Computed values

- CsZnInBr2Cl4 in C2: HSE06 hybrid DFT calculated minimum direct band gap 4.656 eV
- Sr2ZnO3 in Pnma: evGW0@r²SCAN calculated minimum direct band gap 4.663 eV
- FrInTe2 in P6_3/mmc: HSE06 hybrid DFT calculated minimum direct band gap 1.234 eV
- Be2Sn2P3As in C2: LAK calculated minimum direct band gap 1.607 eV
- Ag2CdSnBr6 in R3: evGW0@r²SCAN calculated minimum direct band gap 3.814 eV
- CsCa2TaO5 in Immm, on the lattice of RbCa2TaO5: CAM-B3LYP calculated minimum direct band gap 8.114 eV
- BaSr2Hf3O9 in P4/mmm: mBJ calculated minimum direct band gap 5.536 eV
- Ti2Ge3C5 in R3m: DD-RSH-CAM calculated minimum direct band gap 2.332 eV
- Pb2O3 in P21/c, +1% uniaxial strain along [100]: HSE06 hybrid DFT calculated minimum direct band gap 2.170 eV
- kesterite Cu2ZnSnSe4, at 1.5 GPa: HSE06 hybrid DFT calculated minimum direct band gap 0.845 eV; vs measured: Cu2ZnSnSe4 (I-4) at ambient pressure: band gap = 1.0 eV (direct)
- LiYAuTl in F-43m: M06-SX (remark: doubtful: the gap is so narrow that the bands may be crossed or inverted) calculated minimum direct band gap 1.240 eV
- Ba2SSe in R3m: GLLB-SC calculated minimum direct band gap 4.542 eV
- normal spinel MgAl2O4, +1% uniaxial strain along [110]: HISS calculated minimum direct band gap 8.285 eV
- rhombohedral Sb2Te3 in R-3m, +3.6% shear strain between [1-100] and [11-20]: HISS+SOC (remark: doubtful: the gap is so narrow that the bands may be crossed or inverted) calculated minimum direct band gap 0.050 eV
- In3AlP3As in Amm2, +1.2% biaxial strain in the (010) plane: PBEsol+D3(BJ) calculated minimum direct band gap 0.606 eV
- Rb2AgAuS2 in P-6m2: HSE06 hybrid DFT calculated minimum direct band gap 0.253 eV
- NaCdPSe4 in I-4, on the lattice of NaCdPS4: DFT-LDA calculated minimum direct band gap 1.745 eV
- InSBr in C2/m: DD-PBE0 calculated minimum direct band gap 3.610 eV
- KLi2Sb in R-3m: r2SCAN meta-GGA calculated minimum direct band gap 1.086 eV
- SnI2 in P3m1: optB86b-vdW calculated minimum direct band gap 1.706 eV; vs measured: SnI2 (layered 2H-PbI2 type (1T) monolayer, P-3m1): band gap = 2.94 eV (monolayer, film, scanning tunnelling spectroscopy)
- K2ZnGeCl6 in R3: r2SCAN meta-GGA calculated minimum direct band gap 4.092 eV
- SrSi4O9 in C2: GW (G0W0 from PBEsol) calculated minimum direct band gap 7.124 eV
- BaCdOSe in P6_3mc: DD-RSH-CAM calculated minimum direct band gap 3.326 eV
- Ge2N2O in Cmc2_1: BEEF-vdW calculated minimum direct band gap 2.757 eV
- AgAlSTe in I2_12_12_1, on the lattice of AgGaSTe: evGW@r²SCAN calculated minimum direct band gap 2.429 eV
- LaAuSO2 in P2_1, -3.6% biaxial strain in the (001) plane, other dimensions held: DFT (PBEsol) calculated minimum direct band gap 1.466 eV
- orthorhombic perovskite SrZrO3 in Pnma, +4.5% shear strain between [010] and [100]: r²SCAN+D3(BJ) calculated minimum direct band gap 4.231 eV
- CaCN2 in P6_3/mmc: mBJ calculated minimum direct band gap 5.350 eV
- CaZnBr2 in R-3m, on the lattice of CaHgBr2: HSE06 hybrid DFT calculated minimum direct band gap 3.336 eV
- AlB2P2As in I-4m2, -1% biaxial strain in the (001) plane: HSE06 hybrid DFT calculated minimum direct band gap 1.510 eV
- monoclinic Cu2SiS3, +3% biaxial strain in the (001) plane, other dimensions held: B3LYP calculated minimum direct band gap 2.602 eV; vs measured: unstrained Cu2SiS3 (Cc): band gap = 2.56 eV (powder)
- LiCa2AgCl6 in R3: PBEsol0+SOC calculated minimum direct band gap 5.864 eV